Calculated properties

Within QSGW, BeH₂ (I4̄2d) is found to have a calculated band gap of 8.24 eV.
Within HISS, Cd₂MgS₂Te (P3m1) is found to have a calculated band gap of 1.34 eV.
Within HSE12+SOC, Cd₄SSeTe₂ (I4̄2m) is found to have a calculated band gap of 1.36 eV.
AuYSrS₃ (Cmcm) was studied in DD-r2SCANH+SOC, where its calculated band gap equals 2.90 eV.
stannite SnZnCu₂Se₄ (-2.4% strain along [110], no Poisson relaxation) was studied in r2SCAN meta-GGA, where its calculated band gap equals 0.00 eV. In experiments on unstrained SnZnCu2Se4 (tetragonal (kesterite or stannite), I-4), the band gap is 0.93 eV (300 K, spectroscopic ellipsometry).
Within PBE0, AgNa₂Cl₃ (Immm) (under biaxial strain of -2% in the (001) plane) is found to have a calculated band gap of 4.64 eV.
Within HSE06 hybrid DFT, CdLiKO₂ (P3m1) is found to have a calculated band gap of 2.72 eV.
Within HISS, β-TiAl₂O₅ (Cmcm) (-1% uniaxial deformation along [001]) is found to have a calculated band gap of 5.53 eV.
Within HLE16, YTeF (P6̄m2) is found to have a calculated band gap of 1.28 eV.
Na2SrPbBr6 (R3) was studied in TPSSh, where its calculated band gap equals 4.76 eV.
Ni₃Se₄O₂ (R3) was studied in TASK, where its calculated band gap equals 0.00 eV.
Within M06-SX, Ga₃PSb₂ (I4̄m2) (under 0.5 GPa) is found to have a calculated band gap of 0.97 eV.